DFT results

r2SCAN+rVV10 run on Sr3C14O3 [P21] finished: formation energy = -0.82 eV/atom
r2SCAN+rVV10 run on triclinic I₁₀La₆Pt [P-1] finished: formation energy = -1.53 eV/atom
r2SCAN run on tetragonal FePt [P4/nmm] finished: formation energy = -0.22 eV/atom [expt.: FePt (P4/mmm): formation enthalpy -46 kJ/mol (high-temperature direct synthesis calorimetry)]
HSE06 run on Ti16Ge8O47Se [P1] finished: formation energy = -2.62 eV/atom
r2SCAN run on trigonal Re₃RuTi₅ [P3m1] finished: formation energy = -0.52 eV/atom
r2SCAN+rVV10 run on triclinic I₃LiZn [P1] finished: formation energy = -0.91 eV/atom
r2SCAN+rVV10 run on tetragonal GeHg₆S₈ [P-42m] finished: formation energy = -0.24 eV/atom
r2SCAN+rVV10 run on Cd2ZnSe3 [Imm2] finished: formation energy = -0.75 eV/atom